Formula & Space group & System & Method & Result & expt. \\
\hline
PtNi14Cu & Amm2 & neutral Ni vacancy (site 2 of 7), 48-atom cell, from the pure elements & PET-OMat-S (machine-learned potential) & energy of formation 1.5 eV & - \\
Ge1 Hf1 Ti1 & P-62m, No. 189 & - & PBEsol+DMFT & long-time d-shell moment in the paramagnet (maximum over sites) 0.137 μB; highest instantaneous on-site magnetic moment of the d electrons 1.633 μB; quasiparticle mass renormalization 1.115 & - \\
Ru1 Sn3 Y1 & I4mm, No. 107 & - & TM & density of states within about 0.4 eV of the Fermi energy 0.414 states/eV per atom & - \\
In8 Pt6 Si1 & R-3, No. 148 & - & MACE-MPA-0 (machine-learned potential) & mean atomic volume 20 Å^3/atom & - \\
In2 S2 Se2 Zn1 & P1, No. 1 & P substitutional on S (PS) (site 2 of 2), 1 out of 10 & r²SCAN+D3(BJ)-ATM & net magnetic moment of the simulation cell (spin only) 1 μB; max. atomic spin moment m_s 0.470 μB & - \\
strontium orthostannate & Cmce, No. 64 & - & vdW-DF-C09 & calculated largest gap near E_F 2.664 eV; calculated energy separation between the highest filled and lowest empty states 2.664 eV & optical gap = 4.6 eV (roughly, at an unstated temperature, by optical absorption) \\
Ag2 Bi1 F8 Sr1 & P-1, No. 2 & neutral F-site vacancy (VF) (next to 1 Ag), 36 atoms/cell & r²SCAN+SOC & density of states within about 0.4 eV of the Fermi energy 0.501 states/eV per atom & - \\
C2 N5 Zr7 & P-1, No. 2 & - & HISS & density of states within about 0.4 eV of the Fermi energy 0.242 states/eV per atom & - \\
Ag1 Au2 Ca3 In3 & P31m, No. 157 & - & r2SCAN meta-GGA & lattice parameter along the a axis 7.973 Å; c lattice constant 3.875 Å & - \\
Co5 Mo1 & R-3c, No. 167 & neutral Co antisite on the Mo site (CoMo), 36 atoms/cell & r2SCAN meta-GGA & average nearest-neighbor outward relaxation at the defect site -0.052 Å; greatest distance moved by any host atom 0.055 Å & - \\
MgPt2Pd8 & P-1 & neutral Pd vacancy (site 4 of 4), 33-atom cell, from the pure elements & DFT (PBEsol) & energy of formation 1.5 eV & - \\
BaCa6 & R-3 & (10-10) surface, 4.7 Å film & DFT (PBEsol) & γ_surf 0.5 J m⁻² & - \\